Simulation summary

crystal  space group  case  functional  remark  result  lab value
Li2O  Fm-3m  -  hybrid DFT (HSE06)  -  theoretical electronic band gap 6.66 eV  band gap 8.0 eV
ZnIn2SnP4  #82  temperature: 300  r2SCAN+rVV10  -  lattice thermal conductivity along [001] at room temperature obtained by solving the BTE with r2SCAN force constants 38.49 W/(m K)  -
NaAsTe2  #5  (100) surface plane  r2SCAN+rVV10  -  ionization energy 5.39 eV  -
Li2Tl2GeTe4  Fmm2  -  r2SCAN+rVV10  -  modulus of rigidity 13 GPa; Young's modulus 33 GPa  -
indium(II) sulfide (InS)  #194  temperature: 300, mass of: In, mass: 69.7  Boltzmann equation in r2SCAN+rVV10, with In's mass set to 69.7  -  orientation-averaged phonon thermal conductivity at room temperature from the Boltzmann transport equation using r²SCAN and a modified mass for one element 13.54 W/(m K); maximum directional κL at room temperature from the r2SCAN phonon Boltzmann transport equation with one element's mass modified 19.07 W/(m K); lowest directional κL at room temperature (r2SCAN, phonon BTE, mass of one element altered) 2.48 W/(m K); lattice thermal conductivity anisotropy κ_max/κ_min at room temperature with one element's mass changed (BTE, r2SCAN) 7.69; isotopically pure average lattice thermal conductivity at room temperature (r2SCAN, BTE, one element's mass changed) 13.65 W/(m K); mean fractional linewidth ⟨Γ/ω⟩ at room temperature from the phonon BTE (r2SCAN, one element assigned a different mass) 0.68 %  -
Sc2CoIn8  #123  (001) surface plane, treated as non-magnetic  DFT (r2SCAN)  -  γ_surf 0.79 J/m2  -
TmCo4B  #191  -  r2SCAN+DMFT at 600 K with a fixed double counting  4f levels left out  DMFT-calculated visible light transmission (VLT) through a 10 nm metal layer 23 %; band gap in the paramagnetic state (DMFT optics) 0.0 eV; DMFT optical spectral weight below 0.5 eV relative to band theory 89 %; optical absorption coefficient α at λ = 5000 nm (DMFT) 31.7 per μm; DMFT reflectance at 5000 nm 86 %; solar absorptance αs of a planar surface (DMFT) 37.2 %  -
Sc5Co2  C2/c  -  isotropic Eliashberg theory in r2SCAN  -  superconducting critical temperature Tc (isotropic Migdal–Eliashberg, r2SCAN, with any spin–orbit coupling correction) 4.7 K  -